crystal, symmetry, case, method, calculated min. direct gap [eV], measured
Sn4S2TeSe, Pm, -, GW (G₀W₀@PBE), 1.109, -
HfSnS4, -, sheet, HSE06, 1.974, -
ordered W0.75Mo0.25S2, Pmm2, under biaxial strain of -2.4% in the (010) plane, GW (G₀W₀@PBE), 1.679, "W0.75Mo0.25S2 (alloy, P63/mmc): band gap = 2.27 eV (1 layer, 300 K, scanning tunnelling spectroscopy)"
hexagonal GaS, -, under biaxial strain of +1.6% in the (0001) plane, HSE06@PBE, 2.115, "unstrained GaS (hexagonal, P63/mmc): smallest direct gap = 3.05 eV"